Calculated properties

## delafossite LaCuO2, +1% uniaxial strain parallel to [11-20]
WC results
remark: without LO-TO splitting
highest-frequency Γ mode without LO–TO splitting: 642 cm-1
measured: unstrained LaCuO2 (3-layer polytype, R-3m): highest zone-centre phonon 652 cm⁻¹ (powder, Raman)

## CsSnH (space group Ama2), +0.75% shear strain between [010] and [100]
HSE results
remark: without LO-TO splitting
highest-frequency Γ mode without LO–TO splitting: 1571 cm-1

## Ba2MgSi (space group Amm2)
GGA-PBEsol results
remark: without LO-TO splitting
highest-frequency Γ mode without LO–TO splitting: 275 cm-1

## Nb2TaMo3 (space group Cmm2)
PET-OMAD-S (machine-learned potential) results
remark: without LO-TO splitting
highest-frequency Γ mode without LO–TO splitting: 245 cm-1

## LuRhAu2 (space group P4/mmm)
BEEF-vdW results
remark: without LO-TO splitting
highest-frequency Γ mode without LO–TO splitting: 148 cm-1

## MgHg2ZnSe4 (space group R3m), at the lattice parameters of MgHg2ZnS4
r²SCAN results
remark: without LO-TO splitting
highest-frequency Γ mode without LO–TO splitting: 357 cm-1

## KLiSe (space group P4/nmm)
PET-OMAD-S (machine-learned potential) results
remark: without LO-TO splitting
highest-frequency Γ mode without LO–TO splitting: 362 cm-1

## Sr2ZnO2Br2 (space group C2/m), (100) in-plane biaxial strain of +1%
GGA-PBEsol results
remark: without LO-TO splitting
highest-frequency Γ mode without LO–TO splitting: 690 cm-1

## B2 NiAl (space group Pm-3m)
GGA-PBEsol results
remark: without LO-TO splitting
highest-frequency Γ mode without LO–TO splitting: 304 cm-1

## CdI2-type TiTe2, +3% shear deformation between [1-100] and [11-20]
rVV10 results
remark: without LO-TO splitting
highest-frequency Γ mode without LO–TO splitting: 251 cm-1

## Pb2TeBr2 (space group R-3m), at the lattice parameters of Pb2TeI2
r2SCAN+rVV10 results
remark: without LO-TO splitting
highest-frequency Γ mode without LO–TO splitting: 123 cm-1

## L12 Ni3Pd (space group Pm-3m)
HSE results
remark: without LO-TO splitting
highest-frequency Γ mode without LO–TO splitting: 240 cm-1

## Pb5CdSe6 (space group C2/m)
PET-MAD-S 1.6 (machine-learned potential) results
remark: without LO-TO splitting
highest-frequency Γ mode without LO–TO splitting: 147 cm-1

## PtTe5 (space group P2/m)
r²SCAN results
remark: without LO-TO splitting
highest-frequency Γ mode without LO–TO splitting: 161 cm-1

## Hg2Ag3 (space group C2/m), at the lattice parameters of Au2Ag3
MACE-MPA-0 (machine-learned potential) results
remark: without LO-TO splitting
highest-frequency Γ mode without LO–TO splitting: 145 cm-1

## NaAlAsH (space group P63mc), at 6 GPa
PBEsol+D3(BJ)-ATM results
remark: without LO-TO splitting
highest-frequency Γ mode without LO–TO splitting: 1726 cm-1

## Mg2Cd2ZnSe5 (space group Imm2)
GGA-PBEsol results
remark: without LO-TO splitting
highest-frequency Γ mode without LO–TO splitting: 293 cm-1

## GePb2Si2C4Sn (space group P1), -0.5% uniaxial strain along [001]
PET-MAD-S 1.6 (machine-learned potential) results
remark: without LO-TO splitting
highest-frequency Γ mode without LO–TO splitting: 733 cm-1

## chalcopyrite AgGaSe2 (space group I-42d)
GGA-PBEsol results
remark: without LO-TO splitting
highest-frequency Γ mode without LO–TO splitting: 236 cm-1
measured: highest zone-centre phonon 254.8 cm⁻¹ (Raman scattering)

## LaPt2AgSi2 (space group P-3m1)
GGA-PBEsol results
remark: without LO-TO splitting
highest-frequency Γ mode without LO–TO splitting: 312 cm-1

## CuPd2 (space group I4/mmm)
PET-OMAD-S (machine-learned potential) results
remark: without LO-TO splitting
highest-frequency Γ mode without LO–TO splitting: 228 cm-1

## AlInTeS5 (space group P1), at the lattice parameters of InGaTeS5
r²SCAN results
remark: without LO-TO splitting
highest-frequency Γ mode without LO–TO splitting: 486 cm-1

## Ca2AuCuP2 (space group P-6m2), (10-10) in-plane biaxial strain of +1%
HSE results
remark: without LO-TO splitting
highest-frequency Γ mode without LO–TO splitting: 283 cm-1

## Mg4Nb2O9 (space group P63/m)
SevenNet-l3i5+D3(BJ) (machine-learned potential) results
remark: without LO-TO splitting
highest-frequency Γ mode without LO–TO splitting: 807 cm-1